Calculated properties

We ran r2SCAN meta-GGA on CsHF [C2/m] (+0.75% uniaxial strain along [100]) and found that its static k value is 5.7.

When CaPb2SnTe4 [P2/m] (-1.2% uniaxial strain along [001]) is calculated with r2SCAN meta-GGA (remark: without LO-TO splitting), the maximum zone-center phonon frequency (no LO-TO splitting) is 168 cm⁻¹.

We ran GGA-PBEsol on CsHgF [#129] and found that its average electron effective mass is 0.20 mₑ.

We ran r²SCAN+rVV10 on Ag2HgSnSe4 [#121] and found that its cell volume per atom is 27.7 Å3/atom. In the lab, Ag2HgSnSe4 (Pmn21) shows a volume of 27.13 Å³/atom (diffraction).

We ran GGA-PBEsol on ordered HgS0.25Te0.75 [#12] (at the lattice parameters of Sn4STe3) and found that its DOS near E_F (about ±0.2 eV) is 0.536 states/eV per atom.

When CdBiSbF8 [#8] is calculated with PET-MAD-S 1.6+D3(BJ) (machine-learned potential), the min. optical phonon freq. at Γ (imag. as negative) is 58.27 cm⁻¹.

We ran r2SCAN meta-GGA on NiGe [#198] and found that its mass density is 8.559 g/cm³, its avg. NN distance r_NN is 2.428 Å, its lattice constant a is 4.671 Å and its average nearest-neighbor distance at the 7-coordinate Ge site is 2.504 Å.

When Zr6Ti4CuAg [#139] is calculated with r2SCAN meta-GGA, the lattice constant a is 4.395 Å, the unit-cell parameter c is 24.60 Å, the mass density is 6.362 g/cm³ and the avg. NN distance r_NN is 2.986 Å.

We ran mBEEF on CaS2 [#15] (remark: doubtful) and found that its hole effective mass (harmonic mean over directions) is 1.207 mₑ.

We ran GGA-PBEsol on TaMoPt4 [#47] and found that its formation energy is -0.58 eV/atom.

When BaAg2TiF8 [P2/m] (-0.75% biaxial strain in the (100) plane) is calculated with PBEsol+U, the cell volume per atom is 15.3 Å3/atom.

When CdTe is calculated with HSE06 hybrid DFT, the calculated energy band gap is 1.50 eV. Experiment gives CdTe (F-43m) a band gap of 1.5 eV (bulk).

When BaMg3La2 [#123] is calculated with AM05, the min. optical phonon freq. at Γ (imag. as negative) is 61.80 cm⁻¹.

When Y3ScS6 [#8] is calculated with r²SCAN+D3(BJ), the formation energy is -2.35 eV/atom.

When IrCu7 [#123] is calculated with r²SCAN+SOC, the cell volume per atom is 11.9 Å3/atom.

When Pd5SnSe2 [#139] is calculated with r²SCAN+D3(BJ), the lattice constant a is 3.980 Å, the unit-cell parameter c is 18.01 Å, the mass density is 9.418 g/cm³, the avg. NN distance r_NN is 2.575 Å, the minimum distance from Pd to its nearest neighbors is 2.497 Å and the longest Pd bond length in the first coordination shell is 2.814 Å.

We ran r2SCAN meta-GGA on Au4In7Pd [P-43m] (remark: doubtful: the cell and its end members may not have kept one structure) and found that its mixing energy relative to AuIn2 and AuPd2 in the Fm-3m structure is -43.26 meV/atom.

When ordered Mg0.2Hg0.8S0.2Te0.8 [#44] (uniaxially strained by -2% along [001]) is calculated with PBEsol+D3, the cell volume per atom is 31.0 Å3/atom.

When Mg2Hg2SSe3 [P3m1] is calculated with GGA-PBEsol, the second-order elastic constant C33 is 78.24 GPa, the second-order elastic constant C44 is 11.87 GPa, the polycrystalline Poisson's ratio ν (Hill average) is 0.373, the polycrystalline longitudinal elastic wave velocity v_l is 3.539 km s⁻¹, the transverse acoustic velocity v_T in polycrystalline form is 1.591 km s⁻¹ and the elastic Debye temperature θ_D is 178.9 K.

We ran DFT-LDA on YCuS2 [P3m1] and found that its hole effective mass (harmonic mean over directions) is 0.373 mₑ, its Hill-averaged shear modulus G_H is 40.77 GPa, its Hill-averaged Young's modulus is 106.8 GPa, its second-order elastic constant C11 is 163.6 GPa and its second-order elastic constant C12 is 56.46 GPa.

We ran HSE06 hybrid DFT on TiRuCN [#25] (remark: doubtful: it includes the strain energy of another functional's geometry) and found that its formation energy is -0.15 eV/atom.

We ran GGA-PBEsol on BeInAlSeS3 [P1] and found that its transverse acoustic velocity v_T in polycrystalline form is 2.754 km s⁻¹ and its elastic Debye temperature θ_D is 329.2 K.

We ran HSE06 hybrid DFT on Mg4LaAg [#123] and found that its cell volume per atom is 24.0 Å3/atom.

We ran HSE06 hybrid DFT on Ca2MgAu [#65] and found that its DOS near E_F (about ±0.4 eV) is 0.619 states/eV per atom.

When Ba3SSe2 [#164] is calculated with MACE-MPA-0+D3(BJ) (machine-learned potential), the B_0 is 44 GPa.

We ran OFR2 on CoPdPt2N [#123] and found that its cell volume per atom is 12.9 Å3/atom.

When MgCdPt2In2 [P-4m2] (+2% biaxial strain in the (001) plane) is calculated with r²SCAN+SOC, the DOS near E_F (about ±0.2 eV) is 0.419 states/eV per atom.

We ran r²SCAN-L on YRhPt [Imma] (remark: doubtful: it includes the strain energy of another functional's geometry) and found that its formation energy is -0.92 eV/atom.

When Sr2Cu3O5 [#65] is calculated with r2SCAN meta-GGA, the formation energy is -1.68 eV/atom.

When K2CaPbO4 [P2/m] is calculated with r2SCAN meta-GGA, the average electron effective mass is 0.38 mₑ.

We ran DFT-LDA on Ta2V3Mo [#166] and found that its cell volume per atom is 14.8 Å3/atom.

We ran OFR2 on W2Al [I4/mmm] and found that its calculated energy band gap is 0.00 eV.